DFT results

zinc-blende aluminium phosphide; PBE0; calculated band gap: 3.1 eV; vs measured: band gap 2.45 eV (300 K, indirect absorption edge)
Ca4Bi2O (space group I4/mmm); DFT (LDA); calculated band gap: 0.8 eV
(11-20) Hg2SeTe surface (space group P3m1), slab thickness = 9.1 Å; revPBE; calculated band gap: 0.8 eV
TiZrO4 (space group P2_1/c); DFT-HSE06; calculated band gap: 3.7 eV; vs measured: TiZrO4 (alloy, Pbcn): band gap 3.65 eV (diffuse reflectance at room temperature)
wurtzite CdTe (space group P63mc), (11-20) surface, 11.7 Å film; PBE0@PBE; calculated band gap: 2.7 eV; vs measured: CdTe (wurtzite, P63mc): band gap 1.53 eV (nanostructure, micro-photoluminescence)
As2Se3 (space group C2/m), sheet, 2 layers; PBE+D3(BJ) (remark: doubtful: the k-points may have missed a band edge, or a crossing of bands); calculated band gap: 0.8 eV; vs measured: bulk As2Se3 (amorphous): optical gap 1.75 eV (approximate)
BiScSb2Se2Te4 (space group Pm); DFT-HSE06; calculated band gap: 1.2 eV
B4P3N (space group P-43m); DFT-r2SCAN; calculated band gap: 0.7 eV
ThAgPO, (100) film, about 8 Å thick (on the ordered crystal's own axes), with Zr for the outermost Th; r2SCAN+SOC; calculated band gap: 0.3 eV
Ga3As2Sb (space group C2), (100) surface, 6.2 Å film; GLLB-SC; calculated band gap: 0.7 eV
BiSbI6, nanosheet; SCAN; calculated band gap: 2.5 eV
Zn2SSe (space group Cm); DFT-PBE; calculated band gap: 1.6 eV
HfTiO4 (hafnium titanate) (space group Pc); HSEsol; calculated band gap: 4.6 eV; vs measured: HfTiO4 (orthorhombic, Pbcn): optical gap 3.42 eV (film, as deposited, indirect allowed transition, XPS Hf:Ti 0.48:0.52, optical absorption)
β-Ga2O3 (space group C2/m), (100) surface, 12.1 Å film; DFT-PBE; calculated band gap: 2.0 eV; vs measured: bulk Ga2O3 (β, C2/m): optical gap 4.7 eV (single crystal, (100) face, UV transmission)
Fe2P-type dinickel phosphide; LDA (VWN); calculated band gap: 0.0 eV; vs measured: band gap 0 eV (metallic, no gap)
alpha-tin(II) selenide (space group Pnma), nanosheet, 4 ML; DFT-PBE; calculated band gap: 0.7 eV; vs measured: SnSe (alpha phase, Pnma): band gap 1.4 eV (few layers, film, 6 layers, 4.2 K, scanning tunneling spectroscopy)
AlB3N4, nanosheet; DFT-HSE06; calculated band gap: 5.1 eV
Li6Cl4IBr (space group Cmmm); GW (G0W0 from PBE); calculated band gap: 7.4 eV
(001) cubic titanium monocarbide surface, slab thickness = 4.3 Å; DFT-PBEsol; calculated band gap: 0.0 eV
(010) InAlBi2 surface (space group Amm2), slab thickness = 12.1 Å; DFT-r2SCAN; calculated band gap: 0.0 eV
monoclinic ZrO2 (space group P21/c), (001) surface, 7.8 Å film; DFT-PBE; calculated band gap: 3.9 eV; vs measured: bulk ZrO2 (P21/c): band gap 5.5 eV
Cu2MnGeS4 (space group Pmn21); HSEsol; calculated band gap: 1.8 eV; vs measured: band gap 2.21 eV
L12 LaPb3 (space group Pm-3m); DFT-PBEsol; calculated band gap: 0.0 eV; vs measured: band gap 0 eV (Cu3Au type, a metal, no gap)
MgZn3O4 (space group Pm-3m); DFT-HSE06; calculated band gap: 2.8 eV; vs measured: Mg0.25Zn0.75O (alloy, wurtzite, P63mc): band gap 3.8 eV (film, 300 K, optical absorption)
TiSSe (space group R3m), sheet, 1 layer; r2SCAN+rVV10; calculated band gap: 0.8 eV
(010) Ta4V surface (space group Fmmm), slab thickness = 4.6 Å; DFT-PBEsol; calculated band gap: 0.0 eV
BN (boron nitride) (space group P-6m2), nanosheet, 2 ML; DFT (LDA); calculated band gap: 4.3 eV; vs measured: BN (P-6m2): optical gap 5.83 eV (film, 1 layer, UV-vis absorption)
Cu (copper), (111) slab, t ≈ 10 Å, outermost Cu atoms replaced with In; DFT-PBE; calculated band gap: 0.0 eV
Ta2Mo3 (space group Fmmm); DFT-r2SCAN; calculated band gap: 0.0 eV
spinel CdCr2Se4 (space group Fd-3m); LAK; calculated band gap: 0.9 eV; vs measured: band gap 1.16 eV (20 K)
HfTi2VO8 (space group P2/m); DFT (LDA); calculated band gap: 0.0 eV
YbSi (space group Cmcm), (001) surface, 7.7 Å film; DFT-r2SCAN (remark: 4f levels left out); calculated band gap: 0.0 eV